Computed values

monoclinic AgNCO (space group P2₁/m); M11; E_onset (α = 10 μm⁻¹): 8.967 eV; optical reflectance for 589 nm light: 6.849 %; real part of the complex refractive index at 589 nm: 1.709; extinction coefficient at 589 nm: 0.000; real part of the complex refractive index at 193 nm: 1.879; extinction coefficient at 193 nm: 0.000
hexagonal Gd2O3 (space group P-3m1), (0001) surface, 17.5 Å film; GGA-PBEsol; ⟨d_NN⟩: 2.300 Å; slab thickness between the outermost nuclei: 15.85 Å; closest atom–atom distance: 2.229 Å
BaAl4O7 (space group Pmn21), Ga substituting for Al (site 2 of 2), 12.5% Ga; r²SCAN; median of the optical transition energies: 11.80 eV
AgAuC2N2S2 (space group Cc); GGA-PBEsol; average volume per atom: 18.3 Å3/atom
Zr2N (space group I41/amd), As substituting for N, 1 in 10; MS1; N(E) within ~0.4 eV of E_F: 0.454 states/eV per atom
monoclinic ScY₂La₃Te₆ (space group C2/m), neutral vacant Te site (next to 3 La, 1 Sc and 2 Y), 36-atom cell; r²SCAN; N(E) within ~0.4 eV of E_F: 0.699 states/eV per atom
Zn2In3 (space group P4/mbm), (101) surface, 12.6 Å film; HISS; theoretical E_g: 0.00 eV
tetragonal Al₄InAu₃Ca₂ (space group P4̄m2), neutral vacant Au site (4-fold site), 30-atom cell, from the pure elements; GGA-PBEsol; formation energy: 1.91 eV
orthorhombic In₈AuY₂ (space group Cmmm), La-for-Y substitution, 1 in 6; r²SCAN; substitution energy: -0.35 eV
trigonal Pt₂Sn₂S₃Se₅ (space group P3m1), neutral native Sn interstitial, 48-atom cell, from the pure elements; HSE (remark: doubtful: it includes the strain energy of another functional's geometry); formation energy: 1.36 eV
monoclinic Cu₃Ni₄Co₅ (space group Cm); BEEF-vdW; N(E) within ~0.4 eV of E_F: 1.027 states/eV per atom; spin polarization near the Fermi level: -67.33 %; largest local magnetic moment (spin contribution): 1.661 μ_B
orthorhombic NiPtCo₄Fe₄ (space group Amm2); PET-OMat-S (machine-learned potential); average volume per atom: 11.7 Å3/atom
orthorhombic Al₃CuAgPt (space group Pmm2), Fe-for-Cu substitution, 1 in 4; PBEsol+DMFT; maximum long-time d-shell magnetic moment in the paramagnetic phase: 1.692 μ_B; largest equal-time local magnetic moment of any d shell: 2.167 μ_B
titania-II, As-for-O substitution, 1 in 32; r²SCAN; total magnetization of the cell: 1 μ_B; largest local magnetic moment (spin contribution): 0.347 μ_B
CuAl2-type NiTa₂, Li-for-Ni substitution, 25% Li; MN15-L; N(E) within ~0.4 eV of E_F: 0.945 states/eV per atom
monoclinic Pd₈SbSe₂ (space group C2/m), (100) surface, 7.0 Å film; HSE (remark: doubtful: it includes the strain energy of another functional's geometry); surface formation energy: 0.47 J m-2
hexagonal Fe₃V₂Ge (space group P6₃/mmc), neutral vacant vanadium site, 36-atom cell, from the pure elements; GGA-PBEsol (remark: doubtful); formation energy: 2.98 eV
orthorhombic TaBa₂RbO₅ (space group Immm); MACE-MPA-0 (machine-learned potential); lowest zone-centre optic mode frequency (negative when imaginary): -77.60 cm-1
La2O (space group P4/mmm), (110) surface, 12.8 Å film; BLYP; theoretical E_g: 0.00 eV
Pt5Ag (space group Cmmm), (010) surface, 11.8 Å film; GGA-PBEsol; N(E) within ~0.2 eV of E_F: 1.223 states/eV per atom
2H-germanium; PET-OMAD-S+D3(BJ) (machine-learned potential); average volume per atom: 22.2 Å3/atom; vs experiment: Ge (Fd-3m): volume = 22.64 Å³/atom (298 K, diffraction)
rhombohedral CuLaO₃, S-for-O substitution, 1 in 24; DFT-LDA (remark: doubtful: it includes the strain energy of another functional's geometry); substitution energy: 3.34 eV
tetragonal ZnRuZr₂ (space group P4/mmm); r²SCAN; N(E) within ~0.4 eV of E_F: 0.493 states/eV per atom
CoSeBr (space group C2/m), sheet, 4 layers; HSE; EA: 4.38 eV
orthorhombic Ni₅Ge (space group Cmmm), (010) surface, 5.2 Å film; HISS (remark: doubtful); E_vac − E_F: 4.60 eV
ZrS2I2 (space group P-1), sheet, 1 layer; r2SCAN+D3(BJ); energy of cleavage: 0.21 J m-2
rhombohedral Mn₃CrMg₂S₈ (space group R3̄m), P-for-S substitution (next to 1 Mg and 3 Mn), 1 in 16; r2SCAN+rVV10; N(E) within ~0.4 eV of E_F: 0.286 states/eV per atom; spin polarization near the Fermi level: 99.78 %; total magnetization of the cell: 29 μ_B; largest local magnetic moment (spin contribution): 3.974 μ_B
Bf-titanium monoboride, (100) surface, 6.5 Å film; r²SCAN; ⟨d_NN⟩: 2.013 Å; slab thickness between the outermost nuclei: 4.814 Å; closest atom–atom distance: 1.730 Å
orthorhombic AlY (space group Cmcm); HSE12+SOC; N(E) within ~0.2 eV of E_F: 0.801 states/eV per atom; ⟨v_F⟩: 3.723 10⁵ m/s
AsP3 (space group Cm), sheet, 1 layer; HSE06+D3(BJ); theoretical smallest valence-to-conduction band gap at the same k-point: 2.670 eV
trigonal TiZr₄HfN₆ (space group P3m1), Sn-for-Zr substitution (site 1 of 4), 1 in 16; HSE; substitution energy: 6.90 eV
monoclinic Fe₂La₂CSi₂ (space group C2/m); HSE; theoretical E_g: 0.00 eV